First-principles data

TiHfCN [P4/mmm], W substituting for Ti, 1 in 8
functional: MACE-MPA-0 (machine-learned potential)
substitutional energy: 2.33 eV

MoWSe2Te2 [Cm]
functional: DFT-LDA
calculated direct gap Eg,dir: 0.946 eV

Mn2LaSi2(101) surface [I4/mmm], 11.1-Å-thick slab
functional: GGA-PBEsol
avg. NN distance rNN: 2.469 Å
film thickness measured between the outermost atomic centers: 10.04 Å
shortest interatomic distance d_min: 2.293 Å

MoSSe [P-3m1]
functional: PET-MAD-S 1.6+D3(BJ) (machine-learned potential)
E_f: -0.90 eV/atom

cobalt diiodide [P-3m1], atomically thin sheet, layer count 2
functional: DFT-LDA
average DOS within approximately ±0.2 eV of the Fermi level: 1.486 states/eV per atom
spin polarisation of the electronic states near the Fermi level: 31.68 %
maximum local spin moment: 1.112 Bohr magnetons

ilmenite-type magnesium titanium trioxide, N_O defect, 4.17% N-doped
functional: GGA-PBEsol
calculated maximum bandgap in the neighbourhood of the Fermi energy: 2.248 eV
calculated electronic gap between occupied and empty levels: 0.702 eV
measured: undoped MgTiO3 (R-3): band gap 3.7 eV (298 K)

FeCo(110) surface [Pm-3m], 6.0-Å-thick slab
functional: DFT-LDA
average DOS within approximately ±0.2 eV of the Fermi level: 0.784 states/eV per atom
spin polarisation of the electronic states near the Fermi level: -53.77 %
maximum local spin moment: 2.800 Bohr magnetons

TaScH2 [Pmmm], -0.75% biaxial strain in the (001) plane, {001} in the parent tetragonal cell
functional: r²SCAN
average DOS within approximately ±0.4 eV of the Fermi level: 0.314 states/eV per atom

vacancy-ordered double perovskite cesium hexachlorotellurate(IV), (111) surface plane, 18.1-Å-thick slab
functional: optB88-vdW
conduction band minimum below the vacuum level: 3.61 eV

cobalt(II) chromite spinel, neutral V_O defect, 28-site supercell
functional: r²SCAN
average outward displacement of the defect's nearest neighbors: -0.065 Å
largest displacement of a host atom: 0.172 Å

zinc-blende aluminum monophosphide(110) surface [F-43m], 7.7-Å-thick slab
functional: revPBE+D3(BJ)
calculated Eg: 1.44 eV
measured: bulk AlP (F-43m): band gap 2.45 eV (300 K, indirect absorption edge)

rock-salt NaF [Fm-3m], (001) surface, 13.9 Å film
functional: GGA-PBEsol
conduction band minimum below the vacuum level: 1.02 eV

GaInN2 [P3m1], neutral N vacancy (next to 1 Ga and 3 In), 36-atom cell, from the pure elements
functional: r²SCAN
formation energy: 1.89 eV

Ni2GeSi [Pmn21], (010) surface, 5.3 Å film
functional: GGA-PBE
WF: 4.67 eV

Ba2ZrSnP2Cl2, sheet
functional: GGA-PBEsol
avg. NN distance rNN: 2.753 Å
out-of-plane distance between the outermost atoms: 4.694 Å
mean Sn–neighbor distance (3 nearest neighbors): 2.865 Å
mean Zr–neighbor distance (3 nearest neighbors): 2.484 Å

Al2SeS [P6_3mc], atomically thin sheet, 1 layer thick
functional: PBE+D3(BJ)
remark: doubtful
me*: 0.55 m0